DFT results

With DFT-PBEsol, we obtain for ordered Sn$_{0.5}$Ge$_{0.5}$O$_2$ [Cmmm] a lattice constant a of 6.451 Å, a lattice constant b of 6.562 Å, a lattice constant c of 3.060 Å, a density of 6.547 g/cm³, a mean distance to the nearest neighbour of 1.929 Å and a shortest distance between two atoms of 1.883 Å.

Calculations on WGeSi [I4mm] with DFT-PBE yield a lattice constant a of 3.287 Å and a lattice constant c of 8.084 Å.

With DFT-PBE, we obtain for $\mathrm{Si_{B}}$ in CsBe$_2$BO$_3$F$_2$ [R32] (on 1 of 4 sublattice sites) a lattice constant a of 4.536 Å, a lattice constant c of 21.83 Å, a mean distance from the doped site to its 3 nearest neighbours of 1.639 Å and a change in volume per atom of 2.160 %.

Calculations on $\mathrm{C_{N}}$ in aluminium nitride [Fm$\bar{3}$m] (12.5% C doping) with DFT-PBEsol yield a lattice constant a of 4.072 Å, a mean distance from the doped site to its 6 nearest neighbours of 2.039 Å and a change in volume per atom of 2.055 %.

Calculations on $\mathrm{Bi_{Te}}$ (site 3 of 6) in ordered MoSe$_{0.5}$Te$_{1.5}$ [Pm] (16.7% Bi doping) with r2SCAN+D3(BJ) yield a lattice constant a of 6.234 Å, a lattice constant b of 3.417 Å, a lattice constant c of 13.69 Å, a mean distance from the doped site to its 3 nearest neighbours of 2.854 Å and a change in volume per atom of -0.583 %.

With DFT-PBE, we obtain for $\mathrm{O_{N}}$ (site 3 of 4) in Hf$_5$Zr$_2$N$_7$ [C2/m] (7.14% O doping) a lattice constant a of 14.05 Å, a lattice constant b of 3.220 Å, a lattice constant c of 7.891 Å, a mean distance from the doped site to its 6 nearest neighbours of 2.349 Å and a change in volume per atom of 0.141 %.

With DFT-PBEsol, we obtain for wurtzite indium monoantimonide a lattice constant a of 4.599 Å, a lattice constant c of 7.569 Å, a density of 5.668 g/cm³, a mean distance to the nearest neighbour of 2.821 Å and a shortest distance between two atoms of 2.821 Å. As measured, InSb (P63mc) has a = 4.571, c = 7.522 Å (nanostructure, X-ray diffraction). As measured, InSb (cubic, F-43m) has a density of 5.775 g/cm³ (300 K).

With DFT-PBE, we obtain for ordered MoSi$_{0.5}$Ge$_{0.5}$ [P2$_1$] a lattice constant a of 4.941 Å, a lattice constant b of 4.935 Å, a lattice constant c of 4.942 Å, a density of 8.065 g/cm³, a mean distance to the nearest neighbour of 2.474 Å and a β of the conventional cell of 90.75 °.

Calculations on $\mathrm{S_{I}}$ in KO$_4$I [I4$_1$/a] (on 1 of 4 sublattice sites) with DFT-PBE yield a lattice constant a of 5.797 Å, a lattice constant c of 13.21 Å, a mean distance from the doped site to its 4 nearest neighbours of 1.495 Å and a change in volume per atom of -1.994 %.

Calculations on Ga$_2$AlPAs$_2$ [Pm] with DFT-PBEsol yield a lattice constant a of 6.847 Å, a lattice constant b of 3.961 Å and a lattice constant c of 9.692 Å.

With DFT-PBEsol, we obtain for Al substituting for Si (next to 2 Mo, 4 Pt and 2 Si) in MoPt2Si3 [Pmc21] (1 in 12) a lattice constant a of 3.491 Å, a lattice constant b of 9.165 Å, a lattice constant c of 5.476 Å, a mean distance from the doped site to its 8 nearest neighbours of 2.608 Å and a change in volume per atom of 0.435 %.

Calculations on Zr$_2$TiPdSi$_4$ [Pm] with DFT-r2SCAN yield a lattice constant a of 5.298 Å, a lattice constant b of 3.734 Å, a lattice constant c of 6.597 Å and a β of the conventional cell of 95.83 °.

Calculations on CdHgZnTe$_3$ [Imm2] with DFT-PBE yield a lattice constant a of 4.572 Å, a lattice constant b of 4.577 Å, a lattice constant c of 19.53 Å, a density of 6.187 g/cm³, a mean distance to the nearest neighbour of 2.781 Å and a shortest distance between two atoms of 2.709 Å.

Calculations on ordered Ta$_{0.5}$Nb$_{0.5}$P [Imm2] with DFT-PBE yield a lattice constant a of 3.323 Å, a lattice constant b of 6.677 Å, a lattice constant c of 5.757 Å, a density of 8.732 g/cm³, a mean distance to the nearest neighbour of 2.542 Å and a shortest distance between two atoms of 2.542 Å.

Calculations on Sn substituting for Ta (site 1 of 3) in Ta3NbC3 [R3m] (16.7% Sn) with DFT-PBEsol yield a lattice constant a of 3.137 Å, a lattice constant c of 31.79 Å, a mean distance from the doped site to its 6 nearest neighbours of 2.633 Å and a change in volume per atom of 6.190 %.

Calculations on $\mathrm{In_{Si}}$ in zinc-blende Si$_{0.5}$Ge$_{0.5}$ [F$\bar{4}$3m] (6.25% In doping) with DFT-PBEsol yield a lattice constant a of 5.571 Å, a mean distance from the doped site to its 4 nearest neighbours of 2.561 Å and a change in volume per atom of 1.691 %.